Al<sub>6</sub>Fe<sub>5</sub>Mn (P4/mmm) by LAK → maximum atom-resolved spin moment 3.203 μB
Hf2IrPdSi2 (Pmn21) by GGA-PBEsol → volume 15.6 Å^3/atom
C2H14F4O5TeZr (P-1) by SevenNet-0+D3(BJ) (machine-learned potential) → lowest optical phonon frequency at Γ (imaginary shown as negative) 41.73 cm-1
oxammite (C<sub>2</sub>H<sub>10</sub>N<sub>2</sub>O<sub>5</sub>), ε<sub>biax</sub> = +2.4% in the (100) plane, all other strains zero by optB86b-vdW → calculated E<sub>g</sub> (direct) 3.435 eV
B2S2O9 (C2), at 3 GPa by DD-RSH-CAM → calculated E<sub>g</sub> (direct) 12.73 eV
Ni<sub>3</sub>Te<sub>2</sub> (Cmcm) by PBEsol+DMFT → largest paramagnetic-state d-shell local moment at long times 0.106 μB, largest equal-time local magnetic moment of any d shell 0.975 μB, mass enhancement factor 1.463
C<sub>4</sub>Cl<sub>6</sub> (C2/m) by r²SCAN → hole conductivity effective mass (directional harmonic mean) 2.196 m0
C8H6N2O2Te4 (P-1), +3% biaxial strain in the (010) plane by HSEsol → calculated band gap E<sub>g</sub> 0.27 eV
Mn<sub>2</sub>NSb (P-6m2) by HSE (remark: not the ground state) → calculated band gap E<sub>g</sub> 0.00 eV
Al<sub>2</sub>Cu<sub>2</sub>GeO<sub>6</sub> (C2/m) by GGA-PBEsol → conduction-band effective mass 0.61 m0
Rh<sub>3</sub>Ru<sub>5</sub> (P2/m), 4 GPa by r²SCAN → electronic DOS in a window of about ±0.2 eV centered on the Fermi energy 0.936 states/eV per atom
As<sub>2</sub>AuBa<sub>4</sub>Cu (P4/mmm) by GGA-PBEsol → volume 30.2 Å^3/atom
Np<sub>2</sub>Te<sub>5</sub> (P4<sub>2</sub>/nmc) by r²SCAN → electronic DOS in a window of about ±0.4 eV centered on the Fermi energy 0.699 states/eV per atom, spin polarization P close to the Fermi level 69.98 %
MnS2 (P-3m1), +1.2% biaxial strain in the (0001) plane by rev-vdW-DF2+SOC → electronic DOS in a window of about ±0.2 eV centered on the Fermi energy 0.469 states/eV per atom, maximum atom-resolved spin moment 2.785 μB, magnitude of the largest atomic orbital magnetic moment 0.001 μB; vs experimental value: unstrained MnS2 (Pa-3): ordered moment 5 μB (for Mn, 4.2 K)
Ba<sub>4</sub>BiI<sub>5</sub> (Immm), applied [010]–[001] shear of +2.25% by evGW@r2SCAN → calculated E<sub>g</sub> (direct) 2.784 eV
Pb<sub>6</sub>S<sub>2</sub>SeTe<sub>3</sub> (Pmmm) by r2SCAN+rVV10 (remark: doubtful: the gap is so narrow that the bands may be inverted) → hole conductivity effective mass (directional harmonic mean) 0.095 m0
Ca<sub>2</sub>InO<sub>6</sub>W (Fm-3m), 2 GPa by r²SCAN → volume 13.0 Å^3/atom
AgAuK<sub>2</sub>Te<sub>2</sub> (C2/m) by GGA-PBEsol → E<sub>form</sub> -0.54 eV atom⁻¹
NaGaP (C2/m) by GGA-PBEsol → volume 21.1 Å^3/atom
ordered PbSe<sub>0.75</sub>Te<sub>0.25</sub>, 2D sheet by DFT-LDA (remark: doubtful) → hole conductivity effective mass (directional harmonic mean) 0.113 m0
C9H5N (P-1), +0.75% biaxial strain in the (001) plane by r2SCAN+rVV10 (remark: doubtful: the cell isn't fully relaxed) → conduction-band effective mass 2.02 m0
Co<sub>4</sub>Ge<sub>3</sub>Si<sub>3</sub>Ti<sub>6</sub> (Amm2), at the lattice parameters of Hf<sub>6</sub>Co<sub>4</sub>Si<sub>3</sub>Ge<sub>3</sub> by BEEF-vdW → electronic DOS in a window of about ±0.4 eV centered on the Fermi energy 0.924 states/eV per atom
LaPt<sub>5</sub> (P6/mmm) by r²SCAN → volume 18.7 Å^3/atom; vs experimental value: volume 18.42 Å³/atom (diffraction)
Zr3GeP (P-1) by r2SCAN+rVV10 → E<sub>form</sub> -0.98 eV atom⁻¹
Hf2Pt2S3Se5 (P3m1) by r2SCAN+D3(BJ) → E<sub>form</sub> -1.08 eV atom⁻¹
AgAu<sub>7</sub>CuSn<sub>3</sub> (Imm2) by HSE → volume 18.5 Å^3/atom
CdGeIn2O5 (#156), constrained to the CdGeGa2O5 lattice by HSE → calculated E<sub>g</sub> (direct) 2.241 eV
Ge<sub>2</sub>HfTaV<sub>2</sub> (P4mm) by vdW-DF-cx → electronic DOS in a window of about ±0.2 eV centered on the Fermi energy 0.397 states/eV per atom
CuF<sub>6</sub>Y (R-3) by LDA+U → maximum atom-resolved spin moment 1.198 μB
Sc<sub>3</sub>Sn (Pm-3m) by GGA-PBEsol → volume 21.9 Å^3/atom
AgAl<sub>5</sub>Cu<sub>2</sub>Ni<sub>2</sub> (C2/m), +2.4% (010) biaxial strain by r²SCAN → length of lattice vector a 12.40 Å, unit cell dimension b 3.977 Å, c 6.977 Å, crystal density 5.615 g/cm3, mean nearest-neighbor separation 2.480 Å, minimum first-shell distance around Ni 2.424 Å
OPt<sub>3</sub>Zr (Pm-3m) by r²SCAN → polycrystalline shear modulus in the Voigt-Reuss-Hill approximation 27.42 GPa, Young's modulus E in the Hill approximation 78.54 GPa, stiffness matrix element C11 338.6 GPa, stiffness matrix element C12 120.1 GPa, stiffness matrix element C44 5.03 GPa, Poisson's ratio ν<sub>H</sub> in the Hill approximation 0.432